DFT results

Measurements on unstrained WS2 (3R, R3m) find an electronic permittivity of 6.8 (along c, from reflectance at 0.83 um, at liquid-nitrogen temperature). At the PBE+D3(BJ) level, WS2 (P63/mmc) (+0.8% biaxial strain in the (0001) plane) shows a lowest optical phonon at the zone centre (negative if imaginary) of 29.25 cm⁻¹ and a mean electronic relative permittivity of 11.69.
According to PBEsol, LiAlPI (P6_3mc) (-2% (0001) biaxial strain) has a strain normal to the (0001) plane of 0.716 %.
According to PBEsol, Pb2TiSnO6 (P4/mmm) (remark: without LO-TO splitting) has a highest zone-center phonon of 773 cm⁻¹.
In experiments on Sb (Pm-3m), the volume is 31.55 Å³/atom (diffraction). According to PBE+D3(BJ), Sb (Pm-3m) has a volume of 28.7 Å³ per atom.
In the lab, unstrained GaP (sphalerite, F-43m) shows a hole mass of 0.67 m_e. According to PBEsol, 2H-GaP (-1.5% (0001) biaxial strain) has a hole mass (harmonic mean over directions) of 0.267 m_e, an energy relative to the unstrained cell of 5.858 meV/atom and a mean in-plane stress, positive in tension of -3.189 GPa.
At the PBEsol level, monoclinic NaOH (under uniaxial strain of +3% in the [010] direction, other dimensions fixed) (remark: without LO-TO splitting) shows a highest zone-center phonon of 3764 cm⁻¹.
At the r2SCAN level, LuBiSc2O6 (R32) shows a hole mass (harmonic mean over directions) of 2.941 m_e.
At the LDA level, Fe2SiO4 (Fmm2) shows a magnetic moment of 0.00 μB per atom.